DFT results

Q: What does PET-MAD-S 1.6+D3(BJ) (machine-learned potential) give for a freestanding sheet of monoclinic BiSbSeTe2 in Pm (1-layer-thick film)?
A: The formation enthalpy is -0.21 eV atom⁻¹.

Task: estimate the r2SCAN result for cubic barium titanate.
Answer: formation enthalpy -3.43 eV atom⁻¹
In experiments on BaTiO3 (P4mm), the formation enthalpy is -1660 kJ/mol (298 K, Barin's thermochemical tables).

Task: estimate the PBEsol result for cubic PtCu3 in Pm-3m (remark: doubtful: it includes the strain energy of another functional's geometry).
Answer: formation enthalpy -0.12 eV atom⁻¹
As measured, it has a formation enthalpy of -43.2 kJ/mol, or -0.112 eV per atom.

Q: What does PET-OMAD-S (machine-learned potential) give for hexagonal titanium aluminide (TiAl) in P-6m2?
A: The formation enthalpy is -0.24 eV atom⁻¹.
When TiAl (δ) is measured, the formation enthalpy is -73.9 kJ/mol.

Q: What does r2SCAN give for YSc2InN4 in P2/m?
A: The formation enthalpy is -1.56 eV atom⁻¹.

Task: estimate the LDA result for orthorhombic ordered TiSi0.75Ge0.25 in Cmmm.
Answer: formation enthalpy -0.60 eV atom⁻¹

Q: What does PET-OMAD-S (machine-learned potential) give for orthorhombic TlGaSeTe in Fmmm?
A: The formation enthalpy is -0.42 eV atom⁻¹.

Q: What does SevenNet-l3i5 (machine-learned potential) give for SnGeSi2O8 in P1?
A: The formation enthalpy is -2.11 eV atom⁻¹.

Task: estimate the r2SCAN result for trigonal PdTeSe in P3m1.
Answer: formation enthalpy -0.33 eV atom⁻¹

Task: estimate the PBE+D3(BJ) result for a sheet of CdHfCl6 in R3 (1 layer).
Answer: formation enthalpy -1.63 eV atom⁻¹

Task: estimate the PET-MAD-S 1.6 (machine-learned potential) result for Mo2GeSi3 in Amm2.
Answer: formation enthalpy -0.35 eV atom⁻¹

Q: What does LDA give for hexagonal Hf3Rh3Si2Ge in P-6 (remark: doubtful: it includes the strain energy of another functional's geometry)?
A: The formation enthalpy is -1.03 eV atom⁻¹.